First-principles data

ZnSnS2 (P6_3mc) by HSE06 hybrid DFT => computed smallest valence-to-conduction band gap at the same k-point 1.927 eV, harmonic mean of the directional hole effective masses 0.607 m_e
C12H14Cl4N4O2Pt (P-1) by HSE06+D3(BJ) => computed smallest valence-to-conduction band gap at the same k-point 2.757 eV
SnGe5Se12 (C2), +2% uniaxial strain along [100], other dimensions held by HSE06 hybrid DFT => computed smallest valence-to-conduction band gap at the same k-point 2.543 eV
Gd2S3-type Y2O3 (Pnma), at 7.5 GPa by HSE06 hybrid DFT => computed smallest valence-to-conduction band gap at the same k-point 4.236 eV; vs experimental value: Y2O3 (Ia-3) at ambient pressure: band gap 5.6 eV (approximate)
Ba2GaO3Br (P4/nmm), at 9 GPa by TM => computed smallest valence-to-conduction band gap at the same k-point 2.619 eV
Al2GaPAs2 (Imm2), -1% biaxial strain in the (100) plane by GW (G0W0 from PBEsol) => computed smallest valence-to-conduction band gap at the same k-point 2.333 eV
AgPdK5O2 (P4/mmm), +2% uniaxial strain along [001] by M06-2X (remark: doubtful) => computed smallest valence-to-conduction band gap at the same k-point 3.252 eV
SnLi2GeS4 (Cm), -1.5% biaxial strain in the (100) plane, other dimensions held by HSE06 hybrid DFT => computed smallest valence-to-conduction band gap at the same k-point 2.888 eV, harmonic mean of the directional hole effective masses 0.630 m_e, strain energy Es 3.528 meV atom⁻¹, average in-plane stress (σxx + σyy)/2 (tensile > 0) -1.555 GPa
VSc2PO8 (I-4m2), at 6 GPa by DD-r²SCANH => computed smallest valence-to-conduction band gap at the same k-point 5.400 eV; vs experimental value: ScV0.5P0.5O4 (alloy, I41/amd) at ambient pressure: band gap 3.46 eV (295 K, diffuse reflectance)
C11H6ClO3P (P-1), at 4.5 GPa by HSE06+D3(BJ) => computed smallest valence-to-conduction band gap at the same k-point 3.076 eV
chalcopyrite AlCuSe2 (I-42d), -0.5% uniaxial strain along [001] by HSE06 hybrid DFT => computed smallest valence-to-conduction band gap at the same k-point 2.305 eV, harmonic mean of the directional hole effective masses 0.474 m_e, strain energy Es 0.103 meV atom⁻¹, applied uniaxial stress (σ > 0 for tension) -0.279 GPa; vs experimental value: unstrained AlCuSe2 (I-42d): band gap 2.61 eV (diffuse reflectance)
K2Se5 (C2/m) by HSE06 hybrid DFT => computed smallest valence-to-conduction band gap at the same k-point 1.924 eV, harmonic mean of the directional hole effective masses 0.502 m_e
Sc2In3N5 (C2/m), +2% uniaxial strain along [001] by TPSS => computed smallest valence-to-conduction band gap at the same k-point 1.556 eV
SbSe2 (C2/m), -1% biaxial strain in the (001) plane by r²SCAN+D3(BJ) => computed smallest valence-to-conduction band gap at the same k-point 1.053 eV
Xe (P6_3/mmc), -3.6% biaxial strain in the (0001) plane by HISS => computed smallest valence-to-conduction band gap at the same k-point 7.821 eV; vs experimental value: unstrained Xe (fcc, Fm-3m): band gap 9.3 eV
Ga4Cu2AsPSe4 (C222), on the lattice of Cu2Al4AsPSe4 by HSE06 hybrid DFT => computed smallest valence-to-conduction band gap at the same k-point 1.124 eV